Calculated properties

| formula | space group | case | theory | remark | result | experimental value |
|---|---|---|---|---|---|---|
| BNbO4 | I41/amd | - | LDA (VWN) | - | computed smallest direct gap 2.712 eV | - |
| SnO2 | - | sheet | HSE03 | - | computed smallest direct gap 4.388 eV | - |
| Al3Cu2 | P-3m1 | - | r²SCAN | doubtful: it includes the strain energy of another functional's geometry | formation energy -0.2 eV/atom | - |
| GeSnO2 | Pma2 | - | HSE06@PBE | - | computed band gap 2.6 eV | - |
| VOCl | - | atomically thin sheet, -1% biaxial strain in its plane | SevenNet-l3i5 (machine-learned potential) | - | energy relative to the unstrained cell 1.706 meV/atom; mean in-plane stress, positive in tension -1.277 N/m | - |
| Co4SnP | P-6m2 | - | GGA-PBE | - | density of states within about 0.2 eV of the Fermi level 1.021 states/eV per atom; spin polarisation near the Fermi level -13.25 %; largest spin moment on one atom 0.596 μB | - |
| MgAl2ZrO6 | P4/mmm | - | GGA-PBEsol | - | computed band gap 2.0 eV | - |
| spinel CdAl2O4 | Fd-3m | - | LDA | doubtful | hole mass (harmonic mean over directions) 0.708 m_e | - |
| Si4C3Ge | P3m1 | - | rev-vdW-DF2 | - | density of states within about 0.2 eV of the Fermi level 0.216 states/eV per atom | - |
| BaSi2O5 | C2/m | - | GGA-PBEsol | - | mean distance from the Si site to its first shell of neighbours 1.900 Å | - |
| S | R-3m | - | PBE+D4 | - | volume 16 Å³/atom | S (Fddd): volume = 25.52 Å³/atom (diffraction) |
| RbAu | Pm-3m | -1.5% biaxial strain in the (001) plane | GGA-PBE | - | volume 36 Å³/atom | unstrained RbAu (Pm-3m): volume = 34.41 Å³/atom (293 K, diffraction) |
| PdNiSn2 | Pmn21 | - | GGA-PBE | doubtful: it includes the strain energy of another functional's geometry | formation energy -0.3 eV/atom | - |
| TiSiO4 | P-3m1 | on the lattice of GeSiO4 | BLYP | - | hole mass (harmonic mean over directions) 1.116 m_e | - |
| VTa2NbC4 | Pmm2 | -0.75% uniaxial strain along [100] | r2SCAN+rVV10 | - | energy relative to the unstrained cell 1.027 meV/atom; uniaxial stress, positive in tension -3.820 GPa | - |
| CoPdGe | P4/nmm | - | AM05 | - | volume 13 Å³/atom | - |
| SrAgSH | P4/nmm | on the lattice of SrAgSF | r²SCAN | doubtful | hole mass (harmonic mean over directions) 1.051 m_e | - |
| LiAuSb | P4/nmm | -2% biaxial strain in the (100) plane | GGA-PBEsol | - | volume 21 Å³/atom | - |
| WZrS4 | - | sheet | LDA | doubtful: it includes the strain energy of another functional's geometry | formation energy -1.2 eV/atom | - |
| NbCrMo4N6 | P3m1 | - | PET-OMat-S (machine-learned potential) | - | formation energy -0.6 eV/atom | - |
| WMo2ReTe8 | - | atomically thin sheet | GGA-PBEsol | - | density of states within about 0.2 eV of the Fermi level 0.334 states/eV per atom; spin polarisation near the Fermi level 6.65 %; largest spin moment on one atom 0.235 μB | - |
| Cu8O2SeS | F-43m | -3% biaxial strain in the (001) plane, other dimensions held | rev-vdW-DF2 | - | computed smallest direct gap 0.896 eV | - |
| ScCu2AlO4 | P-3m1 | - | GGA-PBE | - | volume 12 Å³/atom | - |
| TiPt2NiSi4 | Pm | -2% biaxial strain in the (010) plane | GGA-PBEsol | - | lattice constant a 5.356 Å; lattice constant b 3.575 Å; lattice constant c 5.919 Å; density 8.924 g/cm³; mean distance to the nearest neighbour 2.389 Å; shortest distance from Ni to its first shell of neighbours 2.337 Å | - |